YGaCl6 [R-3] by DFT (PBEsol) → mean electron mass 0.99 m_e
Al2C3Hf2 [C2/m, no. 12] by DFT (PBEsol) → energy of formation -0.42 eV/atom
gallium(III) arsenate [C222_1, no. 20] by HSE06 hybrid DFT → energy of formation -1.60 eV/atom; vs observed: GaAsO4 (P3121): formation enthalpy -240.6 kcal/mol (298 K)
AgPd2Sr2 [Immm, no. 71] by SG4 → computed band gap 0.00 eV
CoFeNiPd [P2/m, no. 10], +0.5% biaxial strain in the (001) plane by CHGNet 0.3.0 (machine-learned potential) → energy relative to the unstrained cell 0.453 meV/atom, mean in-plane stress, positive in tension 1.190 GPa
BaBiO3 [Pm-3m] by WC → density of states within about 0.2 eV of the Fermi level 0.169 states/eV per atom
plutonium(III) iodide [P6_3/m, no. 176] by SCAN+rVV10 (remark: doubtful: it includes the strain energy of another functional's geometry) → energy of formation -1.46 eV/atom; vs observed: PuI3 (Cmcm): formation enthalpy -130 kcal/mol, or -1.41 eV/atom (298 K)
Ga4HgInSe8 [P-42m, no. 111], -1% biaxial strain in the (001) plane by r2SCAN meta-GGA → energy relative to the unstrained cell 0.444 meV/atom, mean in-plane stress, positive in tension 0.473 GPa
1T-CNb2S2 by r2SCAN+D3(BJ) → lattice constant a 3.272 Å, lattice constant c 8.568 Å, density 5.476 g/cm³, mean distance to the nearest neighbour 2.334 Å, shortest distance from C to its first shell of neighbours 2.232 Å, longest distance from C to its first shell of neighbours 2.232 Å; vs observed: a = 3.269, c = 8.547 Å (diffraction)
AgAu2Cd2MgY3 [Ama2, no. 40] by HSE06 hybrid DFT (remark: doubtful: it includes the strain energy of another functional's geometry) → energy of formation -0.62 eV/atom
AgAs6C8Cu [Cm, no. 8] by r2SCAN+rVV10 → computed band gap 0.00 eV
Rb2LaBiSe4 [P2/m], at 1 GPa by r2SCAN meta-GGA → transverse speed of sound in a polycrystal 1.999 km/s, elastic Debye temperature 207.7 K
Hf5In4Ir [P4/mmm, no. 123] by DFT (PBEsol) → energy of formation -0.36 eV/atom
AuBr2I3K2 [P-1, no. 2] by HSE06 hybrid DFT → volume 40.9 Å³/atom
RhCu5 [R32] by r2SCAN meta-GGA → lattice constant a 4.437 Å, lattice constant c 12.63 Å, density 9.732 g/cm³, mean distance to the nearest neighbour 2.553 Å
CuF6Pt [P-1, no. 2] by HSE06 hybrid DFT → net moment 0.12 μB/atom
BiBrNdO4Sb [I4/mmm, no. 139] by DFT (PBEsol) → volume 16.8 Å³/atom
AuSbSn [P3m1, no. 156] by SevenNet-l3i5 (machine-learned potential) → elastic constant C44 18.46 GPa, Poisson's ratio (Hill average) 0.415, longitudinal speed of sound in a polycrystal 2.693 km/s, transverse speed of sound in a polycrystal 1.028 km/s, elastic Debye temperature 117.3 K
rhombohedral Lu6MoO12, -3% uniaxial strain along [0001] by PET-OMat-S+D3(BJ) (machine-learned potential) → volume 12.4 Å³/atom
Ge3VZr4 [I4/mcm, no. 140] by PET-OMat-S (machine-learned potential) → shear modulus (Hill average) 53.74 GPa, Young's modulus (Hill average) 141.0 GPa, elastic constant C11 218.2 GPa, elastic constant C12 103.1 GPa, elastic constant C13 64.15 GPa, elastic constant C33 229.2 GPa
LiO5PV [Aem2, no. 39] by r2SCAN meta-GGA → density 3.238 g/cm³, mean distance to the nearest neighbour 1.616 Å, lattice constant a 4.387 Å, lattice constant b 8.776 Å, lattice constant c 8.997 Å, shortest distance from V to another atom 1.617 Å
In6SnSr2 [P-3m1, no. 164] by DFT (PBEsol) → elastic constant C44 17.44 GPa, Poisson's ratio (Hill average) 0.310, longitudinal speed of sound in a polycrystal 3.188 km/s, transverse speed of sound in a polycrystal 1.672 km/s, elastic Debye temperature 183.7 K
Ta2Co2Al [P4/mbm], -1.5% biaxial strain in the (001) plane by r2SCAN meta-GGA → computed band gap 0.00 eV
KTlZn2P2 [P-3m1] by r2SCAN meta-GGA → mean electron mass 0.36 m_e
C2H6Cd [P2_1/c, no. 14] by PET-OMAD-S+D3(BJ) (machine-learned potential) (remark: without LO-TO splitting) → top optical phonon 3059 cm-1
AlNbRu [Pmma, no. 51] by r2SCAN meta-GGA → bulk modulus 184 GPa
Mg2Pb3S5 [I4/mmm, no. 139] by HSE06 hybrid DFT → computed band gap 1.16 eV
Na2YAsO4 [P2/m] by DFT (PBEsol) → energy of formation -2.06 eV/atom
GePt4Te5 [R-3m, no. 166] by PET-OMat-S (machine-learned potential) → shear modulus (Hill average) 32.05 GPa, Young's modulus (Hill average) 85.96 GPa, elastic constant C11 134.9 GPa, elastic constant C12 59.86 GPa, elastic constant C13 78.37 GPa, elastic constant C33 109.5 GPa
Bi2O7Pb2 [Fd-3m, no. 227] by DFT-LDA (remark: doubtful: it includes the strain energy of another functional's geometry) → energy of formation -1.32 eV/atom
AgAl3 [P63/mmc] by OFR2 → density of states within about 0.2 eV of the Fermi level 0.447 states/eV per atom
As4Ga4HgS [R3m, no. 160] by r2SCAN meta-GGA → volume 23.3 Å³/atom